DFT results

At the r²SCAN level, Tb2Pd5Ge2 (space group C2/m) shows a volume per atom of 18 A^3/atom.

According to r²SCAN, Gd2NiRu3 (space group No. 194) has a volume per atom of 17 A^3/atom.

According to r²SCAN, SbTc2Ti (space group No. 225) has a volume per atom of 16 A^3/atom.

According to HSEsol, YInTe2 (space group R-3m) has a volume per atom of 33 A^3/atom.

At the r2SCAN+rVV10 level, Al8As7N (space group No. 5) (no spin) shows a volume per atom of 21 A^3/atom.

According to r2SCAN+rVV10, SeSiY2 (space group No. 141) has a volume per atom of 24 A^3/atom.

According to r2SCAN+rVV10, BiLa6S4 (space group No. 63) (no spin) has a volume per atom of 28 A^3/atom.

Experimentally, SnTe (Fm-3m) has a volume of 31.55 Å³/atom (diffraction). According to r²SCAN, SnTe (space group R3m) has a volume per atom of 33 A^3/atom.